Computed values

SevenNet-l3i5 (machine-learned potential) predicts that trigonal Sn₂GeSi₉ [P3m1] has an elastic constant C44 of 27.15 GPa, a Poisson's ratio (Hill average) of 0.300, a Vickers hardness (empirical estimate) of 4.825 GPa, a longitudinal speed of sound in a polycrystal of 5.749 km/s, a transverse speed of sound in a polycrystal of 3.073 km/s and an elastic Debye temperature of 359.2 K.
PET-MAD-S 1.6+D3(BJ) (machine-learned potential) gives tetragonal Cs₃AuCl₂ [I4/mmm] a shear modulus (Hill average) of 7.06 GPa, a Young's modulus (Hill average) of 18.21 GPa, an elastic constant C11 of 24.06 GPa, an elastic constant C12 of 16.72 GPa, an elastic constant C13 of 3.09 GPa and an elastic constant C33 of 36.51 GPa.
r²SCAN gives BaMgF4 [Cmc21] (remark: without LO-TO splitting) a top optical phonon of 514 cm-1.
SevenNet-0 (machine-learned potential) gives In2ScTi5Ag4 [I4/mmm] an elastic Debye temperature of 201.3 K.
r²SCAN gives monoclinic K₂Na₃H₅ [C2/m] a static permittivity of 8.2.
PBEsol gives tetragonal Pt₂NiGa [P4/mmm] (+2.25% shear strain between [001] and [100]) a lowest optical phonon at the zone centre (negative if imaginary) of 72.03 cm⁻¹.
PBEsol+D3(BJ)-ATM gives MgHfIrTl [F-43m] an energy of formation of -0.27 eV/atom.
TASK gives trigonal Cu₂Al₃ [P3̄m1] (+3.6% shear strain between [11-20] and [0001]) a density of states within about 0.2 eV of the Fermi level of 0.187 states/eV per atom.
HSE06 gives Ca2ZrTiN4 [P2/m] (at 4 GPa) a calculated band gap of 1.02 eV.
HSE06 predicts that B2 RuAl [Pm3̄m] (+1.5% shear strain between [001] and [110]) (remark: without LO-TO splitting) has a top optical phonon of 328 cm-1.
rev-vdW-DF2 predicts that L12 Pt3Sn [Pm-3m] (-2% biaxial strain in the (001) plane) has a volume of 16.6 Å³/atom. Measurements on unstrained Pt3Sn (Pm-3m) find a volume of 16.00 Å³/atom (diffraction).
PBEsol predicts that hexagonal AlCo₃Ge₂ [P6/mmm] has a density of states within about 0.2 eV of the Fermi level of 0.756 states/eV per atom, a spin polarisation near the Fermi level of -14.52 %, a shear modulus (Hill average) of 95.15 GPa, a Young's modulus (Hill average) of 241.4 GPa, an elastic constant C11 of 299.0 GPa and an elastic constant C12 of 114.2 GPa.
HSE06 predicts that tetragonal Ti₂NbSb [P4/mmm] has a calculated band gap of 0.00 eV.
WC gives Al3NPSb [P3m1] (on the lattice of Ga3NPSb) (remark: doubtful) a density of states within about 0.2 eV of the Fermi level of 0.245 states/eV per atom.
r²SCAN gives orthorhombic K₃Na₆As₂P [Immm] (remark: without LO-TO splitting) a top optical phonon of 208 cm-1.
HSE06 gives tetragonal InGaAl₂N₄ [P4̄2m] (+2.4% biaxial strain in the (110) plane, other dimensions held) a calculated smallest direct gap of 2.719 eV.